First-principles data

formula	symmetry	system	method	remark	net moment [μB per atom]	experimental value
Mg2Co3Ga	R-3m	-1% biaxial strain in the (0001) plane	r2SCAN+rVV10	-	0.70	-
B2 MnPd	Pm-3m	+1% biaxial strain in the (110) plane	DFT-PBEsol	not the ground state	2.19	-
TiCo2Si	Fm-3m	-	HSE12	doubtful	0.50	saturation moment per atom 0.49 μB (L2_1 Heusler, 5 K, SQUID magnetometry)
SnVS4	R3m, rhombohedral	at the lattice parameters of SnMoS4	rVV10	-	0.16	-
VO2(R)	-	-	DFT-PBEsol	-	0.33	-
CaCoS2O8	C2/m	-	AM05+U+SOC	-	0.25	-
SrFeIrSe6	P312, trigonal	-	DFT-PBEsol	-	0.12	-
Fe2SnGe	Fm-3m, cubic	at the lattice parameters of Fe2AlGe	PBEsol+SOC	-	0.00	-
MnFe2Pt	R-3m, rhombohedral	at the lattice parameters of MnFe2Ni	HISS	-	2.69	-
ScZrCo2	Cmmm, orthorhombic	-	DFT-PBEsol	doubtful: two programs disagree under PBEsol	0.24	-
MgMn2Hg2Te5	Imm2	-	hybrid DFT (HSE06)	not the ground state	1.00	-
Gd3ZrO	P-4m2, tetragonal	-4.5% strain applied along the [001] axis	LDA+U	-	0.00	-
BaV2F6	P-31m, trigonal	-	hybrid DFT (HSE06)	not the ground state	0.67	-
CoPd5	P-62m, hexagonal	-	hybrid DFT (HSE06)	doubtful: the run may have ended in a false, metastable or unconverged electronic or spin state	0.67	-
VRuNiAu	Pmmm	on the lattice of VRuPtAu	DFT (r2SCAN)	doubtful	0.06	-
Bi2VO5	Cmc21	-	DFT-PBEsol	-	0.12	-
FeRh2In	R-3m, rhombohedral	-1% equibiaxial strain in (0001)	PBEsol+SOC	not the ground state	0.00	-
BaCoSiO6	P312	on the lattice of BaIrSiO6	hybrid DFT (HSE06)	-	0.33	-
HfMo4Se10	P-3m1, trigonal	at the lattice parameters of HfSn4Se10	optB88-vdW	-	0.00	-
LaMn2Ga2	I4/mmm, tetragonal	-	revTPSS	not the ground state	1.42	-
Nd2W2O9	P-1, triclinic	-	DFT (r2SCAN)	-	0.46	-
Cr6ZnSi	P4/mmm, tetragonal	-	DFT-PBEsol	doubtful	0.61	-
EuCuGe3	I4mm	-	hybrid DFT (HSE06)	-	1.39	-
CrRh2Pt	C2/m	-	BLYP	-	0.43	-
Co5In3	Im-3m, cubic	-	DFT-PBEsol	-	0.65	-
YRhNi2	C2/m, monoclinic	-	r2SCAN+rVV10	-	0.28	-
AlB2-type CrB2	-	-	DFT (r2SCAN)	-	0.67	-
Mn5Pd	P4/mmm, tetragonal	-	PBEsol+SOC	doubtful	0.46	-
BaSrCrTaO6	F-43m, cubic	under an applied pressure of 8 GPa	DFT (r2SCAN)	not the ground state	0.30	-
D022-Mn3Ga	I4/mmm, tetragonal	-	DFT (LDA)	-	0.29	saturation moment per atom 0.26 μB (D022)
Mn3WV8	P-4m2, tetragonal	-	DFT-PBEsol	-	0.41	-
MnRuZn4	P4/mmm, tetragonal	-	MN15-L	doubtful	0.50	-